compound, symmetry, case, theory, remark, result, experiment
orthorhombic FeCd6, Cmcm, -, LAK, -, magnetic moment 0.35 μB/atom, -
Ag2CoAlF7, Imma, "Cl substituting for F (next to 2 Co), 1 in 28", HSE, doubtful: two programs disagree under PBEsol, substitution energy 1.73 eV, -
(001) wolframite-type GaTaO4 surface, P2/c, 5.0 Å slab, HSE, -, theoretical band gap 4.60 eV, "bulk GaTaO4 (P2/c): band gap 4.61 eV (powder, diffuse reflectance)"
cubic CrCu7, Fm-3m, "neutral Cr-on-Cu antisite defect (next to 12 Cu), 32-atom supercell", GGA-PBEsol, -, density of states within about 0.4 eV of the Fermi level 0.461 states/eV per atom; spin polarisation near the Fermi level 3.18 %; net spin moment of the cell 20.16 μB; largest spin moment on one atom 3.251 μB, -
tetragonal Ba2Sc2O5, P4/mmm, -, HSE, -, theoretical widest gap near the Fermi level 2.976 eV; theoretical gap between filled and empty levels 2.976 eV, -
orthorhombic Rb2AgNbS4, Fddd, -, r2SCAN+SOC, doubtful: it includes the strain energy of another functional's geometry, formation energy -1.23 eV/atom, -
orthorhombic Sr2IrAuIn4, Amm2, "neutral In-on-Au antisite defect, 32-atom supercell, elemental reference states", GGA-PBEsol, -, formation energy 0.92 eV, -
(11-20) rhombohedral MgCdZn3Te5 surface, R3m, 8.8 Å slab, HSE12s, -, theoretical band gap 2.71 eV, -
monoclinic BeP2, C2/c, -, r²SCAN, -, formation energy -0.40 eV/atom, -
trigonal Ti10Si7, P-31m, "substitutional Al impurity at the Si site (12-fold site), on 1 of 14 sublattice sites", r2SCAN+D3(BJ)-ATM, -, density of states within about 0.4 eV of the Fermi level 0.704 states/eV per atom, -
SrNiCuSi, P-6m2, "(11-20) surface, 4.0 Å film", GAM, doubtful, density of states within about 0.2 eV of the Fermi level 0.873 states/eV per atom, -
(100) orthorhombic TiV5 surface, Cmmm, 10.8 Å slab, HSE, -, theoretical band gap 0.00 eV, -
(11-20) rhombohedral Mg4Pd3Au surface, R-3m, 9.0 Å slab, GGA-PBEsol, -, theoretical band gap 0.00 eV, -
BaZnGe, P63/mmc, "(11-20) surface, 6.6 Å film", PET-OMAD-S (machine-learned potential), -, surface energy 0.77 J/m2, -
orthorhombic Nb5Si3, Fmmm, "substitutional Sb impurity at the Si site (site 3 of 3), on 1 of 12 sublattice sites", r2SCAN+SOC, doubtful: it includes the strain energy of another functional's geometry, substitution energy 2.67 eV, -
Sr2Ir2InSi, P4mm, "neutral Sr vacancy (9-fold site), 24-atom cell", GGA-PBEsol, -, density of states within about 0.4 eV of the Fermi level 0.406 states/eV per atom, -
(10-10) hexagonal ScNi2Sb surface, P63/mmc, 3.6 Å slab, DFT-LDA, -, theoretical band gap 0.00 eV, -
Ru2InSn, P4/mmm, "neutral In vacancy, 32-atom cell, from the pure elements", r²SCAN, doubtful, formation energy 2.96 eV, -
Ti2ZnN MAX phase, -, "substitutional C impurity at the N site, on 1 of 8 sublattice sites", r²SCAN, -, density of states within about 0.4 eV of the Fermi level 0.495 states/eV per atom, -
monoclinic Cd4ZnHgS6, Cm, -, DFT-LDA, -, hole mass (harmonic mean over directions) 0.242 m_e; energy of mixing from Cd2HgS3 and Cd2ZnS3 in the Imm2 structure 2.483 meV/atom, -
monoclinic SrAsH, P21/m, -, r2SCAN+D3(BJ)+SOC, doubtful: it includes the strain energy of another functional's geometry, formation energy -0.90 eV/atom, -
CoTeBr, Pmmn, -, r2SCAN+rVV10, -, formation energy -0.39 eV/atom, -
tetragonal Pt9ZnIn2, P4/mmm, "neutral Pt-on-In antisite defect, 24-atom supercell, elemental reference states", r2SCAN+SOC, doubtful: it includes the strain energy of another functional's geometry, formation energy 1.81 eV, -
monoclinic CsRbTe3, Cc, "substitutional As impurity at the Te site (5-fold site), on 1 of 18 sublattice sites", revPBE0, doubtful, theoretical widest gap near the Fermi level 1.632 eV; theoretical gap between filled and empty levels 1.632 eV, -
Pt2Zn4AlSi, -, "(11-20)-oriented film, ~10 Å thick, indexed on the ordered crystal's axes, outermost Pt replaced by Pd", SOGGA, -, work function 4.72 eV, -
cubic MgO2, -, "substitutional Rh impurity at the Mg site, on 1 of 8 sublattice sites", vdW-DF, doubtful: it includes the strain energy of another functional's geometry, substitution energy 5.46 eV, -
tetragonal Ti2TaCo3, P4/mmm, -, vdW-DF2, -, density of states within about 0.4 eV of the Fermi level 1.032 states/eV per atom, -
orthorhombic NbPt2, Immm, "substitutional Ni impurity at the Pt site, on 1 of 18 sublattice sites", GGA-PBEsol, -, density of states within about 0.4 eV of the Fermi level 0.565 states/eV per atom, -
hexagonal SrAu2Ga, P63/mmc, -, GGA-PBEsol, -, elastic constant C33 62.65 GPa; elastic constant C44 24.48 GPa; Poisson's ratio (Hill average) 0.310; longitudinal speed of sound in a polycrystal 3.072 km/s; transverse speed of sound in a polycrystal 1.611 km/s; elastic Debye temperature 189.1 K, -
rock-salt InP, Fm-3m, "substitutional Sb impurity at the P site, on 1 of 16 sublattice sites", MS0, -, density of states within about 0.4 eV of the Fermi level 0.467 states/eV per atom, -
trigonal Nb3Br8, P-3m1, "isolated sheet, thickness 1 layer", rVV10, -, density of states within about 0.2 eV of the Fermi level 0.508 states/eV per atom, -
Ag4ZnIn2, C2/m, "(001) surface, 14.6 Å film", HSE12s, -, theoretical band gap 0.00 eV, -